Simulation summary

formula  symmetry  measured  theory  theoretical band-gap energy [eV]
monoclinic CdPb2O2Cl2  C2/m  -  hybrid DFT (HSE06)  3.4
tetragonal WSrS4  I-42m  -  hybrid DFT (HSE06)  1.6
orthorhombic InScO3  Ibca  -  hybrid DFT (HSE06)  4.0
orthorhombic SrBa2Br6  Immm  -  r2SCAN+rVV10  5.0
orthorhombic strontium zincate  Pnma  SrZnO2 (Pnma): band gap = 3.95 eV (nanostructure, optical absorption edge)  hybrid DFT (HSE06)  3.9
rhombohedral cadmium monouranate  R-3m  -  r2SCAN+rVV10  2.3
orthorhombic potassium aurate(III)  Pmmm  -  hybrid DFT (HSE06)  2.9
monoclinic Cr3VB4  Cm  -  DFT (r2SCAN)  0.0